Simulation summary

DFT-LDA gives Cd4PbS3Se2 in Imm2 a hole mass (harmonic mean over directions) of 2.148 m_e.
MACE-MPA-0 (machine-learned potential) predicts that Sr2N2Cl in C2/c (-1% biaxial strain in the (001) plane) has a volume of 20.5 Å³ per atom.
DFT (PBEsol) gives B4N2PAs in R3m (uniaxially strained by -0.5% along [0001]) a volume of 9.1 Å³ per atom.
DFT (PBEsol) gives Ba2GaNbO6 in Fm-3m (remark: without LO-TO splitting) a highest zone-center phonon frequency of 767 cm⁻¹.
r2SCAN meta-GGA predicts that CrTiSi3C5 in P3m1 (-1% biaxial strain in the (0001) plane) has a net magnetic moment of 0.20 μB per atom.
r2SCAN+SOC gives Na2HgSnCl6 in R3 a calculated band gap of 1.93 eV.
r2SCAN meta-GGA gives Nb2InC MAX phase in P63/mmc a density of states within about 0.2 eV of the Fermi level of 0.434 states/eV per atom.
EAM (force field) predicts that PtAgCu in I4mm (remark: doubtful: it relaxed to a cell whose proportions differ from the given one's by over 8%) has a volume of 14.3 Å³ per atom.
DFT (PBEsol) gives InGa2BP4 in Pm (on the lattice of InGa2BAs4) a lowest optical phonon at the zone centre (negative if imaginary) of 68.15 cm⁻¹.
r2SCAN meta-GGA gives TiIr7 in Fm-3m a lowest optical phonon at the zone centre (negative if imaginary) of 102.1 cm⁻¹.
r2SCAN meta-GGA predicts that Mg2Cd2Se3S in P1 (remark: doubtful: two programs disagree under PBEsol) has a volume of 25.4 Å³ per atom.
In the lab, unstrained TiRh3 (Pm-3m) shows a volume of 13.96 Å³/atom (diffraction). r2SCAN meta-GGA predicts that L12 TiRh3 (uniaxially strained by -1.5% along [111]) has a volume of 13.8 Å³ per atom.